First-principles data

Crystal & Space group & System & Method & Volume per atom [A^3/atom] & measured \\
\hline
TaW2 & Fmmm & biaxially strained by -0.75% in the (001) plane & r²SCAN & 16.3 & - \\
Ruddlesden–Popper Sr3Ti2O7 & - & - & r²SCAN & 12.9 & volume 12.92 Å³/atom (diffraction) \\
GeSc2Te4 & R-3m & - & rev-vdW-DF2 & 30.0 & - \\
PdNi6In5 & Imm2 & biaxially strained by +2% in the (001) plane & PBEsol & 16.7 & - \\